DFT-PBEsol predicts that cubic perovskite SrNbO₃ (Pm3̄m) has a lattice constant a of 4.018 Å, a density of 5.848 g/cm³, a mean distance to the nearest neighbour of 2.176 Å, a shortest distance from O to its first shell of neighbours of 2.009 Å and a longest distance from O to its first shell of neighbours of 2.009 Å. Experiment gives it a = 4.023 Å (cubic perovskite).

DFT-PBEsol predicts that molybdenum monophosphide (P6̄m2) has a lattice constant a of 3.209 Å, a lattice constant c of 3.173 Å, a density of 7.449 g/cm³ and a mean distance to the nearest neighbour of 2.439 Å. In the lab, it shows a = 3.23, c = 3.2 Å (WC type) and a density of 7.34 g/cm³ (hexagonal, 298 K).

DFT-PBEsol gives PbCdSe2 (R3m) (at 1 GPa) a lattice constant a of 4.291 Å, a lattice constant c of 24.14 Å, a density of 6.181 g/cm³, a mean distance to the nearest neighbour of 2.689 Å, a shortest distance from Se to its first shell of neighbours of 2.616 Å and a longest distance from Se to its first shell of neighbours of 2.849 Å.

DFT-PBE predicts that Mg3Hg3Se5S (Cm) (+1.5% biaxial strain in the (001) plane) has a lattice constant a of 7.591 Å, a lattice constant b of 13.15 Å, a lattice constant c of 7.328 Å, a density of 5.326 g/cm³, a mean distance to the nearest neighbour of 2.590 Å and a shortest distance from Mg to its first shell of neighbours of 2.479 Å.

DFT-PBE gives rosiaite-type strontium metaantimonate a lattice constant a of 5.353 Å, a lattice constant c of 5.464 Å, a density of 5.230 g/cm³, a mean distance to the nearest neighbour of 2.084 Å, a shortest distance from Sb to its first shell of neighbours of 2.022 Å and a longest distance from Sb to its first shell of neighbours of 2.022 Å. In the lab, it shows a = 5.272, c = 5.366 Å (294 K, diffraction).

rev-vdW-DF2 predicts that W₂Mo₂Se₇Te (Pm) ((100)-plane biaxial strain: -1.5%) has a lattice constant a of 6.950 Å, a lattice constant b of 3.284 Å, a lattice constant c of 11.37 Å, a density of 8.237 g/cm³, a mean distance to the nearest neighbour of 2.547 Å and a shortest distance from Te to its first shell of neighbours of 2.706 Å.

DFT-PBE gives CoBC (P-6m2) (at 3 GPa) a lattice constant a of 2.729 Å, a lattice constant c of 3.552 Å, a density of 5.925 g/cm³, a mean distance to the nearest neighbour of 1.842 Å, a shortest distance from Co to its first shell of neighbours of 2.374 Å and a longest distance from Co to its first shell of neighbours of 2.374 Å.

DFT-PBEsol predicts that Hf5AlSiC3 (R3m) has a lattice constant a of 3.254 Å, a lattice constant c of 49.21 Å, a density of 10.86 g/cm³ and a mean distance to the nearest neighbour of 2.374 Å.

DFT-PBEsol gives Sn₃Si₄C₅Ge₂ (Cm) a lattice constant a of 13.25 Å, a lattice constant b of 3.167 Å, a lattice constant c of 10.06 Å, a density of 5.303 g/cm³, a mean distance to the nearest neighbour of 2.037 Å and a β of the conventional cell of 91.96 °.

DFT-PBEsol predicts that omega-titanium has a lattice constant a of 4.513 Å, a lattice constant c of 2.797 Å, a density of 4.834 g/cm³, a mean distance to the nearest neighbour of 2.669 Å and a shortest distance from Ti to another atom of 2.605 Å. Experiment gives it a = 4.625, c = 2.813 Å (ω, hP2, metastable, decompressed). Experiment gives Ti (P63/mmc) a density of 4.5 g/cm³ (298 K).

DFT-r2SCAN predicts that Hf2ZrTiSi4 (Pmm2) has a lattice constant a of 3.756 Å, a lattice constant b of 7.546 Å, a lattice constant c of 4.814 Å, a density of 7.405 g/cm³ and a mean distance to the nearest neighbour of 2.654 Å.

DFT-PBE gives alpha-trizinc diphosphide a lattice constant a of 8.120 Å, a lattice constant c of 11.43 Å, a density of 4.549 g/cm³, a mean distance to the nearest neighbour of 2.367 Å, a shortest distance from Zn to its first shell of neighbours of 2.338 Å and a longest distance from Zn to its first shell of neighbours of 2.622 Å. In experiments on Zn3P2 (P42/nmc), a = 8.12 Å (tP40) and the density is 4.55 g/cm³ (288 to 298 K).

DFT-PBEsol predicts that SrLa2P2Cl2 (Cc) (+1% biaxial strain in the (001) plane) has a lattice constant a of 9.198 Å, a lattice constant b of 12.75 Å, a lattice constant c of 7.405 Å, a density of 4.565 g/cm³, a mean distance to the nearest neighbour of 2.872 Å and a shortest distance from Cl to its first shell of neighbours of 2.889 Å.

rev-vdW-DF2 predicts that Si7C6Ge (R3m) (at 3 GPa) has a lattice constant a of 3.051 Å, a lattice constant c of 61.20 Å, a density of 3.447 g/cm³, a mean distance to the nearest neighbour of 1.918 Å, a shortest distance from Ge to its first shell of neighbours of 2.490 Å and a longest distance from Ge to its first shell of neighbours of 2.490 Å.

DFT-PBE gives RbBiO₂ (R3̄m) a lattice constant a of 3.664 Å, a lattice constant c of 19.79 Å, a density of 7.069 g/cm³ and a mean distance to the nearest neighbour of 2.583 Å.

DFT-PBE predicts that KFe2Se2 (I4/mmm) (at 1.5 GPa) (remark: doubtful) has a lattice constant a of 3.814 Å, a lattice constant c of 13.16 Å, a density of 5.356 g/cm³, a mean distance to the nearest neighbour of 2.519 Å and a mean distance from the Fe site to its 4 nearest neighbours of 2.312 Å.